compound  space group  case  theory  result  measured
AlBN₂  P6̄m2  pressurized to 4 GPa  GW (G0W0 from PBEsol)  calculated band gap Eg 3.34 eV  -
ordered Ge₀.₂₅Si₀.₇₅C  P3m1  keeping the SnSi₃C₄ lattice  HSE06@PBE  calculated band gap Eg 2.88 eV  -
10H-SiC  P3m1  -3.6% uniaxial strain along [0001]  PBEsol0  calculated Eg^dir 4.803 eV  unstrained SiC (3C, F-43m): smallest direct gap = 6.0 eV (298 K)
YZrCl₂  -  2D form  DFT-PBE  near-Fermi-level density of states (DOS, window half-width ≈ 0.2 eV) 0.903 states/eV per atom  -
La2FeNiGa4  Amm2  +2.4% biaxial strain in the (001) plane  DFT-PBE  average volume per atom 21.0 A^3/atom  -
alpha-Sn  Fd-3m  -  LAK  near-Fermi-level density of states (DOS, window half-width ≈ 0.2 eV) 0.035 states/eV per atom; Hill-averaged shear modulus GH 23.71 GPa; Hill-averaged Young's modulus 58.19 GPa; elastic stiffness coefficient c11 58.15 GPa; elastic stiffness coefficient c12 24.24 GPa; elastic stiffness coefficient c44 29.69 GPa  C11 = 69 GPa (inelastic neutron scattering), C12 = 29.3 GPa (semiconducting form), C44 = 36 GPa (gray tin (α), single crystal); Sn (β (tetragonal), I41/amd): Young's modulus = 44 GPa; Sn (β, I41/amd): shear modulus = 18.4 GPa (293 K)
GeSi3  Pmc21  +4.5% shear strain between [001] and [100]  DFT-r2SCAN  lowest zone-center optical phonon frequency (negative if imaginary) 79.03 cm^-1  -
ordered Ga₀.₂Al₀.₈As  R3m  -  PET-OMat-S (machine-learned potential)  Hill-averaged shear modulus GH 39.50 GPa; Hill-averaged Young's modulus 98.63 GPa  -